At the PBE+D3(BJ) level, GeSSe (P-3m1) (+0.75% (0001) biaxial strain) shows a volume of 21 Å³ per atom.

At the PBEsol level, ordered Hf0.5Zr0.25Ti0.25O2 (C222) shows an electron effective mass of 0.85 electron masses.

At the PBEsol level, ordered W0.5Mo0.5 (Cmmm) (-1% (100) biaxial strain) (remark: without LO-TO splitting) shows a highest zone-center phonon of 264 cm⁻¹.

At the PBEsol level, MnFeCo (I4mm) (remark: doubtful) shows a density of states within about 0.2 eV of the Fermi level of 1.488 states/eV per atom, a mean Fermi velocity of 2.554 10⁵ m/s, a spin polarisation near the Fermi level of -26.41 % and a largest spin moment on one atom of 1.766 μB.

At the r2SCAN level, c-Na3SbS4 shows a lattice constant a of 7.165 Å, a density of 2.880 g/cm³ and a mean distance to the nearest neighbour of 2.569 Å. In experiments on it, a = 7.191 Å (powder XRD).

According to r2SCAN+rVV10, W3MoO12 (P4) (-3% biaxial strain in the (001) plane, other dimensions held) has a hole mass (harmonic mean over directions) of 0.946 m_e, an energy relative to the unstrained cell of 20.15 meV/atom and a mean in-plane stress, positive in tension of -9.124 GPa.

At the MACE-MPA-0+D3(BJ) (machine-learned potential) level, pyrite-type CdSe2 (Pa-3) shows a volume of 25 Å³ per atom.

According to PBE, CuCo5S8 (F-43m) (remark: doubtful: it includes the strain energy of another functional's geometry) has a formation energy of -0.4 eV per atom.

At the PBE level, SbVC2 (P63mc) (remark: doubtful: it includes the strain energy of another functional's geometry) shows a formation energy of 0.7 eV per atom.

According to PET-OMat-S (machine-learned potential), ordered Hf0.5Ti0.5Si2 (F222) has a lowest optical phonon at the zone centre (negative if imaginary) of 152.8 cm⁻¹.

At the MACE-MPA-0 (machine-learned potential) level, TaWRe (Amm2) shows a lowest optical phonon at the zone centre (negative if imaginary) of 85.97 cm⁻¹.

At the PBE level, SrLa2P2Cl2 (Cc) (-0.5% (001) biaxial strain) shows a volume of 27 Å³ per atom.

According to MACE-MPA-0 (machine-learned potential), CaLaRu2O6 (Fm-3m) has a formation energy of -2.0 eV per atom.

At the EAM (force field) level, B2 TiAl (Pm-3m) shows an energy relative to the P-6m2 structure of 10.42 meV/atom.

According to r2SCAN, Na4NCl (P-6m2) (remark: doubtful: it includes the strain energy of another functional's geometry) has a formation energy of -0.4 eV per atom.

At the MACE-MPA-0 (machine-learned potential) level, PbAu2Se4 (I41/a) shows a lowest optical phonon at the zone centre (negative if imaginary) of 36.75 cm⁻¹.

At the LDA level, Ni4B3 (C2/c) (-1% biaxial strain in the (001) plane) shows a lattice constant a of 6.198 Å, a lattice constant b of 4.741 Å, a lattice constant c of 7.779 Å, a density of 7.929 g/cm³, a mean distance to the nearest neighbour of 1.953 Å and a shortest distance from Ni to its first shell of neighbours of 2.026 Å. In experiments on Ni4B3 (C2/c), a = 6.428, b = 4.88, c = 7.819 Å (crystal structure refinement, on the paper's own axes). In experiments on unstrained Ni4B3 (monoclinic, C2/c), the density is 7.43 g/cm³ (theoretical density).

At the PBE level, B5NP2As2 (R3m) shows a density of 4.029 g/cm³, a mean distance to the nearest neighbour of 1.882 Å, a lattice constant a of 3.203 Å, a lattice constant c of 38.94 Å and a mean distance from the B site to its first shell of neighbours of 1.949 Å.

According to PBEsol, ordered Hf0.5Ti0.5Ge (R-3m) has a formation energy of -0.6 eV per atom.

According to GLLB-SC, Pb3HgS2Se2 (Cm) has an electron effective mass of 0.34 electron masses.

At the PBE level, a sheet of GeBi2Te4 (+1% biaxial strain in its plane) shows an electron affinity of 4.3 eV.

According to r2SCAN+rVV10, FeO (I-4m2) has a density of states within about 0.4 eV of the Fermi level of 0.524 states/eV per atom and a largest spin moment on one atom of 2.842 μB. In experiments on FeO (Fm-3m), the ordered moment is 4.03 μB (for Fe, for the composition Fe₀.₉₉O, at 8 K, by neutron diffraction, on a powder).

At the PBEsol level, B2CS (R3m) (1.5 GPa) shows an electron effective mass of 0.35 electron masses.

According to PBE, Co2Ni2Cu4Al7 (P3m1) (-3.6% biaxial strain in the (0001) plane, other dimensions held) has a mean distance to the nearest neighbour of 2.394 Å, a shortest distance from Al to its first shell of neighbours of 2.380 Å and a longest distance from Al to its first shell of neighbours of 2.905 Å.

At the PBE+D3(BJ) level, ordered Cd0.75Hg0.25S0.5Se0.5 (Pmm2) shows a bulk modulus of 54 GPa.

At the r2SCAN level, ordered In0.8Ga0.2Sb0.2As0.8 (I4mm) (remark: doubtful) shows a density of states within about 0.2 eV of the Fermi level of 0.415 states/eV per atom.

According to LDA, HfW2VN2 (P4mm) has a density of states within about 0.2 eV of the Fermi level of 0.426 states/eV per atom.

At the GW (G₀W₀@PBE) level, cubic PbTiO3 (Pm-3m) shows a calculated smallest direct gap of 2.838 eV.

According to PBE, Na2Sb2O3Se (Imm2) has a density of 4.294 g/cm³, a mean distance to the nearest neighbour of 2.299 Å, a lattice constant a of 4.569 Å, a lattice constant b of 4.632 Å, a lattice constant c of 15.22 Å and a mean distance from the Sb site to its first shell of neighbours of 2.282 Å.

According to PET-OMat-S (machine-learned potential), CdHgCu2S4 (P3m1) has a formation energy of -0.2 eV per atom.

According to PBEsol, Ag2Cu3PdSn2 (Pm) has a formation energy of -0.1 eV per atom.

According to PBEsol, Nb2V2CN3 (Imm2) (+1.5% strain applied along the [001] axis) has a calculated band gap of 0.0 eV.